First-principles data

DFT-PBEsol run on γ-PtBi2(10-10) surface, thickness t = 17.3 Å finished: work function φ = 4.23 eV
DFT-PBEsol run on hexagonal ThCd2(11-20) surface (P6/mmm), thickness t = 15.1 Å finished: work function φ = 4.00 eV
DFT-PBE run on tetragonal NbMnN(110) surface (I41md), thickness t = 6.0 Å finished: work function φ = 3.46 eV
DFT-PBE run on tetragonal CoRu(110) surface (P4/mmm), thickness t = 10.8 Å finished: work function φ = 4.56 eV
DFT-PBEsol run on orthorhombic CaRuO3(100) surface (Pnma), thickness t = 5.5 Å (remark: doubtful) finished: work function φ = 4.62 eV
PBE+D3(BJ) run on rhombohedral GaSbSe2Te (R3m), free-standing 2D crystal, 2 ML (remark: doubtful) finished: work function φ = 5.23 eV
DFT-r2SCAN run on hexagonal Mn3Sn(0001) surface (P63/mmc), thickness t = 6.5 Å finished: work function φ = 4.22 eV
DFT-PBE run on TaMo, (010) film, about 14 Å thick ({110} on the underlying cubic axes), with Ti for the outermost Ta finished: work function φ = 4.38 eV
DFT (LDA) run on PtNiSi2 (Pmn21), (100) surface, 5.2 Å film finished: work function φ = 4.94 eV
revPBE run on LaSn2 (Cmmm), (100) surface, 6.8 Å film finished: work function φ = 3.28 eV
PBE+D3(BJ) run on monoclinic TaWSe4 (C2/m), free-standing 2D crystal, 1L finished: work function φ = 5.27 eV
DFT-PBEsol run on HfNiSi, thin (110)-oriented layer, film thickness ~10 Å, plane indexed on the ordered lattice, Pd replacing the outermost Hf atoms finished: work function φ = 4.66 eV
DFT-PBE run on hexagonal ScAl2P3(11-20) surface (P-6m2), thickness t = 7.2 Å finished: work function φ = 4.79 eV
DFT-PBEsol run on hexagonal close-packed Mg(0001) surface, thickness t = 7.7 Å finished: work function φ = 3.89 eV; vs expt.: work function 3.84 eV (hcp, (0001) face)
DFT-PBE run on Ti, thin (0001)-oriented layer, t ≈ 12 Å, outermost Ti atoms replaced with Nb finished: work function φ = 3.37 eV
DFT (LDA) run on tetragonal ScZn2(001) surface (I41/amd), thickness t = 5.9 Å finished: work function φ = 3.42 eV
DFT-PBE run on hcp Ag (P63/mmc), (0001) surface, 14.4 Å film finished: work function φ = 4.41 eV; vs expt.: Ag (fcc, Fm-3m): work function 4.26 eV
DFT-PBE run on orthorhombic ZrTiC2(010) surface (Pmmn), thickness t = 9.1 Å finished: work function φ = 4.14 eV
DFT-PBEsol run on Ta2Sn2Se3S5, sheet finished: work function φ = 5.34 eV
DFT-PBEsol run on orthorhombic Hf2TiN3(001) surface (Immm), thickness t = 9.4 Å finished: work function φ = 3.47 eV
DFT-PBEsol run on tetragonal CrFeAs(001) surface (P4/nmm), thickness t = 11.7 Å (remark: doubtful) finished: work function φ = 3.87 eV
r2SCAN+D4 run on vulcanite (CuTe), free-standing 2D crystal, 4 ML finished: work function φ = 4.55 eV
vdW-DF-C09 run on umangite (Cu3Se2), (100) face, thickness t = 9.4 Å finished: work function φ = 5.59 eV
DFT-PBEsol run on monoclinic PdNiGeSi(001) surface (P21), thickness t = 5.6 Å finished: work function φ = 4.73 eV
DFT-r2SCAN run on Si-II(001) surface, thickness t = 4.0 Å finished: work function φ = 4.07 eV; vs expt.: Si (Fd-3m): work function 4.85 eV (single crystal, (001) face, 2x1 reconstructed clean surface)
DFT-PBE run on tetragonal ZrSiSe(100) surface (P4/nmm), thickness t = 9.0 Å finished: work function φ = 4.55 eV
DFT-r2SCAN run on rhombohedral NiFe(10-10) surface (R-3m), thickness t = 5.7 Å finished: work function φ = 4.57 eV
DFT-PBE run on CoAuSb4 (P2/m), (110) surface, 9.5 Å film finished: work function φ = 4.40 eV
DFT-PBEsol run on δ-HfN(001) surface, thickness t = 6.8 Å finished: work function φ = 2.29 eV; vs expt.: HfN (Fm-3m): work function 3.7 eV
DFT-PBE run on cubic MnZn(110) surface (Pm-3m), thickness t = 12.5 Å finished: work function φ = 4.43 eV
r2SCAN+D3(BJ) run on tetragonal Mg2Ag(001) surface (I4/mmm), thickness t = 10.1 Å finished: work function φ = 3.42 eV
DFT-PBEsol run on W2B (I4/mcm), (101) surface, 9.0 Å film finished: work function φ = 4.45 eV